formula  symmetry  method  calculated band gap [eV]  observed
orthorhombic H₂Si₂O₃ (hydrogen silsesquioxane)  #37  HSE  8.5  -
monoclinic Al1 Ga1 O3  #11  HSE  4.9  Al1 Ga1 O3 (alloy, R-3c): band gap = 6.45 eV (film, XPS energy-loss onset)